Q: What does DFT (r2SCAN) give for AuCu3-type LaTl3 (remark: doubtful)?
A: The mean Fermi velocity is 6.309 10⁵ m/s.

In the lab, unstrained BaS (Fm-3m) shows a volume of 32.58 Å³/atom (diffraction).
Task: estimate the PBE+D3(BJ) result for rock-salt BaS (space group Fm-3m) (+1% biaxial strain in the (001) plane).
Answer: volume 33.0 Å³ per atom

When NbN (hexagonal epsilon, P63/mmc) is measured, the Young's modulus is 510 GPa (ceramic, 300 K, ultrasonic measurements). When NbN (phase not stated) is measured, the shear modulus is 156 GPa (isotropic average).
Q: What does DFT (r2SCAN) give for δ′-NbN (space group P63/mmc)?
A: The density of states within about 0.2 eV of the Fermi level is 0.175 states/eV per atom, the mean Fermi velocity is 4.565 10⁵ m/s, the shear modulus (Hill average) is 211.9 GPa, the Young's modulus (Hill average) is 524.6 GPa, the elastic constant C11 is 615.7 GPa and the elastic constant C12 is 224.9 GPa.

Task: estimate the DFT (r2SCAN) result for TiIr3 (space group I4/mmm).
Answer: elastic constant C13 221.4 GPa, elastic constant C33 505.9 GPa, elastic constant C44 223.6 GPa, Drude plasma energy (mean over directions) 5.046 eV, Drude plasma energy (in the basal plane) 5.018 eV and Drude plasma energy (along c) 5.103 eV

Q: What does DFT (PBEsol) give for yttrium nickel borocarbide (space group I4/mmm) (-3% biaxial strain in the (001) plane)?
A: The resistivity times mean free path, ρλ (along c) is 9.217 10⁻¹⁶ Ω m², the energy relative to the unstrained cell is 20.83 meV/atom and the mean in-plane stress, positive in tension is -11.67 GPa.

Task: estimate the DFT (r2SCAN) result for RuRhAl2 (space group P4/mmm) (1 + 1 superlattice).
Answer: bulk modulus 218 GPa

Task: estimate the PBE+D3(BJ) result for SrZn2Sb2 (space group P-3m1) (+4.5% biaxial strain in the (0001) plane) (remark: doubtful).
Answer: density of states within about 0.2 eV of the Fermi level 0.075 states/eV per atom

Q: What does DFT (PBEsol) give for scheelite-type NaO4Re?
A: The elastic constant C33 is 50.81 GPa, the elastic constant C44 is 12.96 GPa, the Poisson's ratio (Hill average) is 0.297, the longitudinal speed of sound in a polycrystal is 2.935 km/s, the transverse speed of sound in a polycrystal is 1.578 km/s and the elastic Debye temperature is 218.0 K.

Task: estimate the PET-OMAD-S (machine-learned potential) result for KNa3F4 (space group Pm-3m).
Answer: transverse speed of sound in a polycrystal 3.110 km/s and elastic Debye temperature 421.2 K

Task: estimate the PET-OMat-S (machine-learned potential) result for VMoSi (space group F-43m).
Answer: elastic constant C11 118.2 GPa, elastic constant C12 140.1 GPa and elastic constant C44 2.02 GPa

Q: What does DFT (PBE) give for ordered AlP0.5As0.5 (space group P-4m2) (-1% biaxial strain in the (001) plane)?
A: The electron effective mass is 0.30 electron masses.

Task: estimate the DFT (r2SCAN) result for RhIrAgCu (space group P3m1).
Answer: elastic constant C13 120.3 GPa, elastic constant C33 301.0 GPa, elastic constant C44 45.74 GPa, Drude plasma energy (mean over directions) 5.859 eV, Drude plasma energy (in the basal plane) 6.105 eV and Drude plasma energy (along c) 5.332 eV

Task: estimate the DFT (LDA) result for InGaAlP3 (space group P3m1) (+1.6% uniaxial strain along [0001]).
Answer: electron effective mass 0.12 electron masses

Experimentally, SnS2 (P-3m1) has a smallest direct gap of 2.88 eV (optical measurement).
Task: estimate the LDA (VWN) result for 2H-SnS2 (space group P-3m1).
Answer: theoretical smallest direct gap 1.441 eV

Task: estimate the DFT (PBEsol) result for TaNbSi (space group P3m1).
Answer: bulk modulus 171 GPa

Q: What does DFT (PBEsol) give for ordered Ga0.5Al0.5N (space group R3m) (-1% uniaxial strain along [1-100])?
A: The longitudinal speed of sound in a polycrystal is 8.551 km/s, the transverse speed of sound in a polycrystal is 4.836 km/s and the elastic Debye temperature is 722.4 K.

Task: estimate the DFT (LDA) result for ordered Sc0.5Al0.5N (space group P-4m2) (+0.75% biaxial strain in the (100) plane).
Answer: hole mass (harmonic mean over directions) 1.849 m_e

Q: What does hybrid DFT (HSE06) give for ordered YSb0.25P0.75 (space group Pm-3m)?
A: The theoretical band gap is 0.00 eV.

Q: What does DFT (PBEsol) give for AlBP2 (space group P3m1)?
A: The bulk modulus is 108 GPa.

Task: estimate the GLLB-SC result for K4ZnAs2 (space group R-3m) (+2% biaxial strain in the (0001) plane, other dimensions held).
Answer: theoretical band gap 2.65 eV

Q: What does HSE06@PBE give for MgGeO2 (space group R-3m)?
A: The theoretical smallest direct gap is 2.544 eV.

Experimentally, SrPd2P2 (I4/mmm) has a Debye temperature of 302 K (single crystal, calorimetric, relaxation calorimetry).
Q: What does PET-OMAD-S (machine-learned potential) give for SrPd2P2 (space group Fmmm)?
A: The elastic constant C44 is 65.23 GPa, the Poisson's ratio (Hill average) is 0.296, the longitudinal speed of sound in a polycrystal is 5.124 km/s, the transverse speed of sound in a polycrystal is 2.760 km/s and the elastic Debye temperature is 355.7 K.

Q: What does DFT (r2SCAN) give for NbIr (space group P4/mmm)?
A: The elastic constant C13 is 196.0 GPa, the elastic constant C33 is 471.6 GPa, the elastic constant C44 is 135.9 GPa, the Drude plasma energy (mean over directions) is 7.868 eV, the Drude plasma energy (in the basal plane) is 7.906 eV and the Drude plasma energy (along c) is 7.792 eV.

Q: What does DFT (PBEsol) give for MgZnO2 (space group R-3m) (-0.8% uniaxial strain along [1-100])?
A: The lattice constant c is 14.64 Å, the density is 5.319 g/cm³, the mean distance to the nearest neighbour is 2.099 Å, the shortest distance from O to its first shell of neighbours is 2.091 Å, the longest distance from O to its first shell of neighbours is 2.144 Å and the mean transverse strain is 0.218 %.